Computed values

crystal	symmetry	functional	remark	computed band gap [eV]	experiment
columbite-type magnesium niobate	-	evGW0	-	5.9	optical gap 4.2 eV (single crystal, 15 K, optical absorption edge)
monoclinic PbHgS	P2₁/m	r2SCANh	-	1.2	-
tetragonal CaTm₂Ge₄O₁₂	P4/nbm	HSE06	4f levels left out	5.2	-
orthorhombic Ca₃Sn₂O₇	Cmc2₁	HSE06	-	4.5	-
tetragonal Ti₃Sn₂O₁₀	P4̄2₁m	HSE06	-	3.5	-
monoclinic Ca₇CrTa₃₂O₈₈	C2	HSE06	-	3.3	-
tetragonal CrPt₈	I4/mmm	r2SCAN	-	0.0	-
tetragonal Sr₃Er₂O₅Br₂	I4/mmm	HSE06	4f levels left out	4.8	-
tetragonal GeS₂ (germanium disulfide)	I4̄2d	an optimally tuned hybrid with spin-orbit coupling	-	4.2	GeS2 (amorphous): optical gap 3.07 eV (298 K, Tauc gap)
tetragonal Sr₂GeO₄ (strontium orthogermanate)	I4/mmm	r2SCAN	-	3.5	-
Cs8CaMg3(SeO4)8·24H2O	P-1	HSE06	-	6.2	-
cubic TiV₂O₄	Fd3̄m	HSE06	-	1.9	-
monoclinic LiBaB₃S₆	Cc	HSE06	-	3.8	-
ZnSnF6	R-3	HSE06	-	6.4	-
trigonal KNbTeO₆	P3̄1c	HSE06	-	3.8	-
orthorhombic BaSi₂O₅ (barium disilicate)	Cmce	HSE06	-	5.9	-
Y2O2(O2)	C2/m	DD-r2SCANH with spin-orbit coupling	-	6.9	-
triclinic Cd₃₁MnSe₃₂	P1̄	HSE06	-	0.5	-
monoclinic K₂ZrTe₃	P2₁/c	r2SCAN	-	0.5	-
AgAlSeS	Cc	HSE06	-	2.7	-
orthorhombic Ag₂ZnSiSe₄	Pmn2₁	HSE06	-	1.6	-
orthorhombic Ti₃GeC	Cmcm	r2SCAN	-	0.0	-
KGaGeSe4	Pnnm	r2SCAN+rVV10	-	1.8	KGaGeSe4 (monoclinic): band gap 2.32 eV
orthorhombic MgCd₂Se₃	Imm2	an optimally tuned hybrid with spin-orbit coupling	-	2.7	-